## InGaAl2N4 (space group P3m1), +0.5% uniaxial strain along [1-100]
GGA-PBEsol results
a-axis length: 3.234 angstrom
c-axis length: 10.56 angstrom
density: 5.131 g/cm^3
average nearest-neighbour interatomic distance: 1.929 angstrom
shortest bond length from N to its first coordination sphere: 1.870 angstrom
maximum distance from N to its first-shell neighbors: 2.182 angstrom

## InAl3P2As2 (space group P3m1), on the lattice of GaAl3P2As2
GGA-PBEsol results
electron band mass: 0.35 m₀

## tetragonal TiSiO4 (titanium orthosilicate) (space group P-42_1m, no. 113)
r²SCAN+D3(BJ)-ATM results
hole effective mass (harmonic mean over directions): 1.827 m₀
Hill shear modulus: 158.6 GPa
Hill-averaged Young's modulus: 398.0 GPa
C11: 363.1 GPa
C12: 204.4 GPa

## orthorhombic Ru9Nb2Ta (space group Cmmm, no. 65), +0.8% (100) biaxial strain
r2SCAN meta-GGA results
volume per atom: 14.7 A^3/atom

## monoclinic CoCsF3 (space group C2, no. 5)
PBE+U results
volume per atom: 17.4 A^3/atom
observed: CoCsF3 (R-3m): volume 16.69 Å³/atom (diffraction)

## Ta3NbC4 (space group Cmmm), +1.5% uniaxial strain along [001]
GGA-PBE results
maximum distance from Nb to its first-shell neighbors: 2.260 angstrom
mean lateral strain ε_lat: -0.351 %

## tetragonal Mo3Ta (space group P4/mmm, no. 123)
GGA-PBE results
volume per atom: 16.3 A^3/atom

## trigonal VW3S7Se (space group P3m1, no. 156), +1.2% (0001) biaxial strain
PBE+D3(BJ) results
volume per atom: 17.8 A^3/atom

## orthorhombic Sn2CoCu5 (space group Pmm2, no. 25)
BLYP results
heat of formation: 0.19 eV/atom

## orthorhombic MoW4Nb3 (space group Cmm2, no. 35), -1% (001) biaxial strain
PET-OMat-S (machine-learned potential) results
E(ε) − E(0): 3.987 meV per atom
average in-plane normal stress (+ tensile, − compressive): -3.913 GPa

## rhombohedral TiCdP2 (space group R3m, no. 160)
PET-OMAD-S (machine-learned potential) results
volume per atom: 21.8 A^3/atom

## rhombohedral antimony, at 1.5 GPa
GGA-PBE results
relative change in volume ΔV/V_0: -3.890 %

## B2PN, sheet
GGA-PBEsol results
a-axis length: 2.820 angstrom
b-axis lattice constant: 5.037 angstrom
average nearest-neighbour interatomic distance: 1.558 angstrom
thickness t measured between outermost atomic centres: 0.000 angstrom
shortest bond length from B to its first coordination sphere: 1.454 angstrom
maximum distance from B to its first-shell neighbors: 1.548 angstrom

## Pr2Mn3Sn5 (space group Ibam)
GGA-PBE results
heat of formation: -0.25 eV/atom

## ZnO (space group F-43m)
SCAN results
calculated lowest direct bandgap: 1.056 eV
observed: band gap 3.27 eV (zinc blende)

## ordered W0.25Mo0.75S2, atomically thin sheet, +4.5% uniaxial strain along the shortest lattice vector, other dimensions fixed
GGA-PBE results
electron band mass: 0.37 m₀